First-principles data

According to r2SCAN+rVV10, SrCa2Mn6N6 (space group #148) has a magnetic moment of 0.0 μB/atom.

According to r2SCAN+rVV10, CuHgSCl (space group #55) has a formation energy per atom of -0.5 eV per atom.

According to r²SCAN, AgTiMoS4 (space group #74) (without spin polarization) has a ρ of 4.72 g/cm3, an E_coh per atom of 4.41 eV per atom and a D(EF) of 0.539 per eV per atom.

At the r²SCAN level, CuAl (space group #63) shows a volume per atom of 13 Å^3/atom. When CuAl (C2/m) is measured, the volume is 14.03 Å³/atom (diffraction).